DFT results

Formula  Symmetry  System  Method  Remark  Result  lab value
CsLiSe  P-6m2  on the lattice of CsLiS  HSE06  -  computed Eg (direct) 3.125 eV  -
TaS2H  R3m, #160  -  DSH  -  computed Eg (direct) 3.165 eV  -
Ba2CaO3  Immm, #71  at the lattice parameters of Ba2SrO3  PBEsol+D3(BJ)  -  computed Eg (direct) 2.027 eV  -
wurtzite BeO  P63mc, #186  -  r2SCANh  -  computed Eg (direct) 9.443 eV  band gap = 10.5 eV (wurtzite, approximate value)
MgBe2P2  P-3m1  on the lattice of MgBe2As2  HSE06  -  computed Eg (direct) 3.390 eV  -
RbTl2NbSe4  I-42m  at 2 GPa  WC  -  computed Eg (direct) 1.841 eV  -
InAl3Ga3P4Sb3  Cm, #8  (001) biaxial strain, ε = -3%  r²SCAN  -  computed Eg (direct) 0.544 eV  -
BeZnPbTe3  Cc, #9  at the lattice parameters of BeZnCdTe3  HSE06  -  computed Eg (direct) 1.546 eV  -
M'-LuTaO4  P2/c  +1.2% biaxial strain in the (100) plane  HSE06  -  computed Eg (direct) 6.136 eV  -
BaGeP2S8  C2/m, #12  -  HISS+SOC  doubtful  computed Eg (direct) 0.934 eV  -
GeC2N4  Pn-3m, #224  -  PBEsol  -  computed Eg (direct) 4.554 eV  -
InSbS3  Cmc21, #36  uniaxially strained by +2.4% along [010], zero transverse strain  HSE06+D3(BJ)  -  computed Eg (direct) 1.764 eV; strain energy 1.969 meV atom⁻¹; longitudinal stress in uniaxial tension (+) or compression (−) 1.075 GPa  -
InGaPAs  Pmm2  -  HSE06  -  computed Eg (direct) 1.107 eV  -
Sr2AgAuO4  C2/m, #12  (100) biaxial strain, ε = +1%  TASK  -  computed Eg (direct) 1.524 eV  -
Sr2HfO4  Pbam, #55  -  evGW0@r2SCAN  -  computed Eg (direct) 5.324 eV  -
In3GaAs4  Amm2, #38  -  HSE06  -  computed Eg (direct) 0.437 eV  In3GaAs4 (alloy, F-43m): band gap = 0.57 eV (13 K, photoluminescence)
HgZn2Te3  P3m1, #156  sheared by +3.6% between the [1-100] and [11-20] axes  M11-L  -  computed Eg (direct) 1.442 eV  -
Mg2CdZnO4  P-4m2, #115  -  r2SCAN+D3(BJ)  -  computed Eg (direct) 1.839 eV  -
BaPBiO6  P312, #149  at the lattice parameters of BaVBiO6  HSE06  -  computed Eg (direct) 2.340 eV  -
Ba4S3O  C2/m, #12  -  HSE06  -  computed Eg (direct) 3.160 eV  -
Rb2SeBr4  I4/mmm, #139  -  LDA (VWN)  -  computed Eg (direct) 1.809 eV  -
FeSi2  P42/mnm, #136  at the lattice parameters of FeGe2  GW (G0W0@HSE06)  -  computed Eg (direct) 1.543 eV  unstrained FeSi2 (β, Cmce): smallest direct gap = 0.89 eV (85 K, optical measurements)
In2Hf2O7  C2/m, #12  -  DD-r2SCANH  -  computed Eg (direct) 5.544 eV  -
Cu2InGaTe4  I-4, #82  -  HSE06  -  computed Eg (direct) 1.558 eV  Cu2InGaTe4 (alloy, I-42d): band gap = 1.27 eV (film, optical absorption)
Mg2ScNbO6  C2/m, #12  -  HSE06  -  computed Eg (direct) 4.138 eV  -
NbAs2  C2/m  +1.5% biaxial strain in the (001) plane  r2SCANh+SOC  doubtful  computed Eg (direct) 0.368 eV  -
In5GaP4Sb2  C222, #21  -  HSE06  -  computed Eg (direct) 0.679 eV  -
CaF2  Fm-3m, #225  -2.25% strain applied along the [111] axis  HSE12s  -  computed Eg (direct) 10.24 eV  unstrained CaF2 (fluorite, Fm-3m): smallest direct gap = 11.7 eV (single crystal, Γ15-Γ1 interband transition, above exciton peak, reflection spectra)
NaGeCl3  R3c, #161  -  LDA  -  computed Eg (direct) 3.704 eV  -
CuInSSe  I212121, #24  -  HSE06  -  computed Eg (direct) 1.065 eV  CuInSSe (alloy, I-42d): band gap = 1.2 eV
Pb4CdS5  R-3m, #166  -  TASK  -  computed Eg (direct) 1.686 eV  -
CsNaS  P-6m2, #187  -  PBEsol  -  computed Eg (direct) 1.904 eV  -